DFT results

Calculations on the niobium tungsten selenide NbW3Se8 [Pmm2] with r2SCAN+D3(BJ) yield a density of electronic states g(E) within roughly 0.4 eV on either side of the Fermi level of 0.237 states/eV per atom.
Calculations on the (001) surface plane of mercury antimonide HgSb4 [P21/c] (19.1 Å thick film) with GGA-PBEsol (remark: doubtful: it includes the strain energy of another functional's geometry) yield an E_surf of 0.51 J/m^2.
In experiments on bulk HfO2 (monoclinic, P21/c), the band gap is 5.8 eV. With DFT-LDA, we obtain for the (001) surface plane of monoclinic hafnium dioxide (5.2 Å thick film) a calculated E_gap of 4.14 eV.
Calculations on the (010) surface plane of indium(III) antimonide (InSb) [Pmmn] (14.6 Å thick film) with DFT-LDA yield an E_surf of 0.49 J/m^2.
With r²SCAN, we obtain for the (10-10) surface of Au2CuSn3 [P-3m1] (7.4 Å film) a work function φ of 4.31 eV.
With DFT-LDA, we obtain for B2 ZrOs (remark: doubtful: it includes the strain energy of another functional's geometry) a formation energy of -0.54 eV/atom.
With GGA-PBEsol, we obtain for RbLaSi4 [C2221] an atomic volume of 23.2 Å3/atom.
With SCAN, we obtain for Ni6AlBi [Pmm2] a calculated E_gap of 0.00 eV.
With PBE+D3(BJ), we obtain for a sheet of VPBr [P3m1] (layer count 1) a density of electronic states g(E) within roughly 0.2 eV on either side of the Fermi level of 0.853 states/eV per atom, a near-E_F spin polarization of 99.93 % and a maximum spin magnetic moment on a single atom of 1.001 μ_B.
Calculations on the (11-20) surface of RuIr [P-6m2] (8.1 Å film) with BLYP yield a density of electronic states g(E) within roughly 0.2 eV on either side of the Fermi level of 1.526 states/eV per atom.
Calculations on a neutral B vacancy (site 1 of 2) in MgHfB4 [Pmmm] (24-atom cell, from the pure elements) with GGA-PBEsol yield an E_f of 2.83 eV.
Calculations on a Cd atom occupying a Ga lattice site in GaAlAsBi [R3m] (sublattice concentration 1/7) with DFT-LDA yield a density of electronic states g(E) within roughly 0.4 eV on either side of the Fermi level of 0.116 states/eV per atom.
With r2SCAN+D4, we obtain for a sheet of Bi4SeS5 [Pm] (3 layers) (remark: doubtful) an ionization energy of 5.89 eV.
Calculations on HfZrTi2O8 [P-1] with SevenNet-l3i5+D3(BJ) (machine-learned potential) yield a mixing energy relative to HfTi3O8 and HfZr3O8 in the C2/m structure of 7.465 meV/atom.
In experiments on Ge2SSe (alloy, Pnma), the ionisation energy is 5.6 eV (XPS). With HSE06@PBE, we obtain for a sheet of Ge2SSe [P21/m] (1 layer) an ionization energy of 4.93 eV.
With rVV10, we obtain for a sheet of carbon (C) [R-3m] (2 layers thick) a cleaving energy of 0.44 J/m^2.
With r2SCAN+rVV10, we obtain for the neutral Si self-interstitial in ordered Sn0.125Si0.375Ge0.5 [P3m1] (relative to the pure elements, supercell of 32 atoms) an E_f of 2.50 eV.
Calculations on the Fe-Mn-Pt compound Fe4Mn3Pt [P4/mmm] with optB88-vdW yield a magnetic moment per atom of 1.78 μB/atom.
Calculations on Al2NP [P3m1] with DFT-LDA yield an atomic volume of 14.6 Å3/atom.
With GGA-PBEsol, we obtain for a N atom occupying an O lattice site (site 4 of 4) in zinc metasilicate (ZnSiO3) [Imm2] (5.56% N doping) a total spin magnetic moment of the cell of 1 μ_B and a maximum spin magnetic moment on a single atom of 0.452 μ_B.
Calculations on the sodium lithium sulfide NaLiS3 [Cmc21] with rSCAN (remark: doubtful: it includes the strain energy of another functional's geometry) yield a mixing energy relative to Na2S3 and Li2S3 in the Cmc21 structure of -12.85 meV/atom.
With DFT-LDA, we obtain for WCTe [Cmc21] a density of electronic states g(E) within roughly 0.2 eV on either side of the Fermi level of 0.485 states/eV per atom.
With GGA-PBEsol, we obtain for a neutral N vacancy (site 2 of 4) in TiMo7N8 [P3m1] (32-atom cell) a density of electronic states g(E) within roughly 0.4 eV on either side of the Fermi level of 0.436 states/eV per atom.
With GGA-PBE, we obtain for neutral W on the vanadium site in vanadium tungsten nitride VW2N3 [P-6m2] (relative to the pure elements, supercell of 24 atoms) (remark: doubtful: it includes the strain energy of another functional's geometry) an E_f of 2.47 eV.